cubic cadmium sulfide in F-43m
functional: PBE
remark: without LO-TO splitting
top optical phonon: 229 cm-1
lab value: CdS (F-43m): highest zone-centre phonon 246 cm⁻¹ (film, 4.1 nm, 100 K, in situ resonant Raman)

Mg1 Mn4 O8 in R-3m
functional: PBE
computed band gap: 0.00 eV

cubic gallium arsenide, +2% biaxial strain in the (001) plane
functional: GFN1-xTB (tight binding)
energy relative to the unstrained cell: 4.703 meV/atom
mean in-plane stress, positive in tension: 1.533 GPa

RhCuAl2 in P4/mmm
functional: WC
density of states within about 0.2 eV of the Fermi level: 0.296 states/eV per atom
mean Fermi velocity: 7.172 10⁵ m/s

PtCoSi4 in R-3m
functional: PBE
volume: 14.5 Å³/atom

Al1 In1 O3 in P63/mmc
functional: SevenNet-0 (machine-learned potential)
volume: 11.3 Å³/atom

As3 Ga3 P1 Sb1 in Pm
functional: GFN1-xTB (tight binding)
shear modulus (Hill average): 30.44 GPa
Young's modulus (Hill average): 79.11 GPa

Co4 Cu1 in Cm
functional: SevenNet-0 (machine-learned potential)
volume: 11.1 Å³/atom

HgZnSe2 in P3m1, at 0.5 GPa
functional: PBE
lattice constant a: 4.215 Å
lattice constant c: 34.88 Å
density: 6.561 g/cm³
mean distance to the nearest neighbour: 2.557 Å
shortest distance from Hg to its first shell of neighbours: 2.658 Å
longest distance from Hg to its first shell of neighbours: 2.675 Å

Mg1 O3 Zn2 in P3m1, -1% uniaxial strain along [1-100]
functional: rigid-ion Morse (force field)
energy relative to the unstrained cell: 0.352 meV/atom
uniaxial stress, positive in tension: -0.949 GPa

C1 Nb1 O1 W1 in Pmma, on the lattice of NbWCN
functional: r2SCAN
computed band gap: 0.00 eV

ordered W0.5Mo0.5S2 in Pm, +1% biaxial strain in the (001) plane
functional: LDA
hole mass (harmonic mean over directions): 0.629 m_e
energy relative to the unstrained cell: 3.001 meV/atom
mean in-plane stress, positive in tension: 2.941 GPa

In8Se5S3 in P3m1, +1.5% shear strain between [1-100] and [11-20]
functional: PBE+D3(BJ)
mean distance to the nearest neighbour: 2.605 Å
shortest distance from Se to its first shell of neighbours: 2.638 Å
longest distance from Se to its first shell of neighbours: 2.646 Å

4H-silicon carbide
functional: LDA
density: 3.286 g/cm³
mean distance to the nearest neighbour: 1.872 Å
lattice constant a: 3.058 Å
lattice constant c: 10.01 Å
shortest distance from Si to another atom: 1.871 Å
lab value: density 3.22 g/cm³ (4H, 298 K, from lattice parameters), a = 3.08 Å (4H, may contain about 1 at% Al, X-ray diffraction)

WSnSi in Cm
functional: WC
computed band gap: 0.00 eV

LuTiAl2O6 in P4/mmm
functional: r²SCAN+rVV10
computed band gap: 0.00 eV

Be1 Cd3 S3 Se1 in R3m
functional: PET-OMAD-S (machine-learned potential)
shear modulus (Hill average): 22.62 GPa
Young's modulus (Hill average): 60.70 GPa
elastic constant C11: 98.05 GPa
elastic constant C12: 46.45 GPa
elastic constant C13: 44.84 GPa
elastic constant C33: 107.2 GPa

4H-Cu in P63/mmc
functional: TPSS
density of states within about 0.2 eV of the Fermi level: 0.303 states/eV per atom

Al1 As2 Ga2 P1 in P3m1
functional: PBE
hole mass (harmonic mean over directions): 0.129 m_e

Li3BiSe3 in R3c
functional: PBEsol
volume: 21.8 Å³/atom

B2 Co1 Ni3 in Fmm2, +1% uniaxial strain along [001]
functional: WC
computed band gap: 0.00 eV

Cl12 In1 K4 Ta1 in R-3m, +1.5% biaxial strain in the (0001) plane
functional: PET-OMAD-S+D3(BJ) (machine-learned potential)
volume: 26.2 Å³/atom

Bi1 O4 S4 Sc1 Ta2, 2D form
functional: WC
remark: doubtful
electron affinity: 3.62 eV

B6 N5 Sb1 in Cm
functional: PBE
density: 4.336 g/cm³
mean distance to the nearest neighbour: 1.619 Å
lattice constant a: 9.721 Å
lattice constant b: 2.639 Å
lattice constant c: 8.146 Å
β of the conventional cell: 109.8 °

Co3 Ge1 Ni1 Si3 in R3
functional: PBE
density: 7.147 g/cm³
mean distance to the nearest neighbour: 2.335 Å
lattice constant a: 6.342 Å
lattice constant c: 7.852 Å
mean distance from the Ni site to its 13 nearest neighbours: 2.574 Å

ordered CdS0.25Se0.75 in Cm
functional: HSE06
computed band gap: 1.83 eV

Al2 Ge1 O7 Si1 in Cm
functional: PBEsol
remark: doubtful
hole mass (harmonic mean over directions): 1.880 m_e

Hf1 Se6 Zr2, 2D form
functional: HSE06
computed band gap: 1.03 eV

cubic boron arsenide
functional: WC
hole mass (harmonic mean over directions): 0.229 m_e

wurtzite CdSe in P63mc, -1.6% biaxial strain in the (11-20) plane
functional: PET-OMAD-S (machine-learned potential)
energy relative to the unstrained cell: 2.970 meV/atom
mean in-plane stress, positive in tension: -1.024 GPa

w-boron nitride, +1% uniaxial strain along [0001]
functional: PBE+D3(BJ)
static permittivity: 6.9
lab value: unstrained BN (phase not stated): static permittivity 7.1 (298 K, from infrared measurement)

N6 Nb3 Ta2 Ti1 in P3m1, +1.6% biaxial strain in the (0001) plane, other dimensions held
functional: r2SCAN
density of states within about 0.4 eV of the Fermi level: 0.296 states/eV per atom
energy relative to the unstrained cell: 13.24 meV/atom
mean in-plane stress, positive in tension: 12.08 GPa